Computed values

tetragonal AlInP₂ (space group P4̄m2), +2% (001) biaxial strain, out-of-plane dimension fixed / PET-OMAD-S (machine-learned potential) / elastic strain energy 8.916 meV/atom / avg. in-plane stress (+ = tension) 3.014 GPa
trigonal Zn₂MgS₂Se (space group P3m1) / PET-OMAD-S+D3(BJ) (machine-learned potential) / elastic modulus C44 20.49 GPa / Poisson's ratio (Voigt–Reuss–Hill average) 0.339 / longitudinal sound velocity vl (polycrystalline) 5.056 km s⁻¹ / polycrystalline shear wave velocity 2.495 km s⁻¹ / Debye temperature derived from elastic moduli 303.7 K
SiSn (space group R3m) / GGA-PBE / conduction-band effective mass 0.12 m_e
ZrHf₂S₆, sheet, strained +1% along both in-plane axes / GGA-PBE / E_vac − E_CBM 5.15 eV
ZrTiMo2Si4 (space group Pmm2), -1% uniaxial strain along [001] / r²SCAN / a 3.045 Å / length of lattice vector b 7.895 Å / unit cell dimension c 5.225 Å / mass density 5.860 g/cm³ / mean nearest-neighbor separation 2.574 Å / min. Mo–1NN distance 2.504 Å
orthorhombic CoMoTi (space group Ima2), biaxially strained by -1.2% in the (100) plane / GGA-PBEsol / density of states N(E) averaged over approximately EF ± 0.2 eV 1.008 states/eV per atom / elastic strain energy 4.761 meV/atom / avg. in-plane stress (+ = tension) -4.735 GPa
tetragonal Pd₂EuGe₂ (space group P4/nmm), biaxially strained by -0.75% in the (110) plane / GGA-PBE / εzz (z normal to the (110) plane) 1.052 %
cubic InTi₃N₄ (space group Pm3̄m) / GGA-PBE / mass density 6.207 g/cm³ / mean nearest-neighbor separation 2.191 Å / a 4.382 Å / average distance from the Ti site to its 6 nearest neighbors 2.191 Å
triclinic In₄SeS₃ (space group P1) / PBE+D3(BJ) / conduction-band effective mass 0.26 m_e
cubic GaSb / HSE / calculated Eg^dir 0.663 eV; vs experiment: band gap 0.81 eV (zincblende, 4 K)
ZrTe (space group P-6m2) / revTPSS (remark: doubtful) / density of states N(E) averaged over approximately EF ± 0.2 eV 0.124 states/eV per atom
trigonal Ti₂HfCN₂ (space group P3̄m1) / PET-OMat-S (machine-learned potential) (remark: without LO-TO splitting) / ω_max(Γ) 624 cm-1